{"formula": "K₃SbTe₃", "sg": "#198", "xc": "r2SCAN+rVV10", "volume [A^3/atom]": 39, "experiment": "volume = 40.09 Å³/atom (diffraction)"}
{"formula": "magnesium indium chromium oxide (MgInCrO₄)", "sg": "#74", "xc": "r2SCAN", "volume [A^3/atom]": 12}
{"formula": "C₂SiZr₃", "sg": "#194", "xc": "r2SCAN", "volume [A^3/atom]": 15}
{"formula": "Ag2Se", "sg": "Pnma", "xc": "r2SCAN+rVV10", "volume [A^3/atom]": 20, "experiment": "Ag2Se (P212121): volume = 19.80 Å³/atom (diffraction)"}
{"formula": "MgAu", "sg": "R3m", "case": "no spin", "xc": "r2SCAN", "volume [A^3/atom]": 18, "experiment": "MgAu (Pm-3m): volume = 17.48 Å³/atom (diffraction)"}
{"formula": "strontium copper silicide (Sr₂CuSi)", "sg": "#160", "xc": "r2SCAN+rVV10", "volume [A^3/atom]": 31}
{"formula": "strontium aluminate", "sg": "#4", "xc": "r2SCAN+rVV10", "volume [A^3/atom]": 14, "experiment": "volume = 13.71 Å³/atom (diffraction)"}
{"formula": "intermetallic Ca₃Cu₈Sn₄", "sg": "#186", "xc": "r2SCAN", "volume [A^3/atom]": 18}
{"formula": "B₁₀Ni₁₉OY₃", "sg": "#8", "case": "non-spin-polarized", "xc": "r2SCAN", "volume [A^3/atom]": 10}
{"formula": "Ba3MgRu2O9", "sg": "P63/mmc", "xc": "r2SCAN", "volume [A^3/atom]": 14}
{"formula": "Sc3AsS2", "sg": "Immm", "xc": "r2SCAN", "volume [A^3/atom]": 19}
{"formula": "barium hafnium tungsten oxide (Ba₁₆Hf₇WO₃₂)", "sg": "#123", "xc": "PBEsol", "volume [A^3/atom]": 16}
{"formula": "intermetallic SrRh₃Zn₂", "sg": "#191", "xc": "r2SCAN", "volume [A^3/atom]": 17}
{"formula": "BaCu2Ga", "sg": "R-3m", "xc": "PBEsol", "volume [A^3/atom]": 22}
{"formula": "SrTm7Ta8C16", "sg": "P-1", "xc": "r2SCAN", "volume [A^3/atom]": 13}
{"formula": "orthorhombic gadolinium manganite", "xc": "r2SCAN+U+rVV10", "volume [A^3/atom]": 12, "experiment": "volume = 11.59 Å³/atom (diffraction)"}